DFT results

With HSE06+D3(BJ), we obtain for SbP3S2Se4 (space group Cm) a formation energy per atom of -0.1 eV atom⁻¹. With HSE, we obtain for orthorhombic Mg4SnSe5 (space group Immm, orthorhombic) a formation energy per atom of -1.2 eV atom⁻¹. With GW (G0W0@r2SCAN), we obtain for tetragonal KMgBi (space group P4/nmm, tetragonal) a computed minimum direct energy gap of 1.308 eV. In experiments on KMgBi (P4/nmm), the band gap is 0.02 eV (single crystal, 5.2 K, scanning tunnelling spectroscopy). Calculations on CsAcSeTe (space group R3m) (-0.8% uniaxial strain along [0001]) with r²SCAN (remark: without LO-TO splitting) yield a highest Γ-point phonon frequency of 130 1/cm. With vdW-DF2, we obtain for MnIrO3 (space group R-3) (remark: not the ground state) an average DOS within approximately ±0.2 eV of the Fermi level of 0.827 states/eV per atom and a largest local magnetic moment (spin contribution) of 3.922 μ_B. With PBEsol+SOC, we obtain for YGaSe2 (space group Pm) a directionally averaged hole effective mass (harmonic mean) of 0.099 mₑ. Calculations on K2PbHfTe4 (space group P2/m) (at 2 GPa) with PET-OMAD-S (machine-learned potential) yield a min. optical phonon freq. at Γ (imag. as negative) of 33.63 1/cm. With LDA, we obtain for Cd4SSeTe2 (space group P3m1) (remark: doubtful: the gap is so narrow that the bands may be crossed or inverted) a computed minimum direct energy gap of 0.025 eV.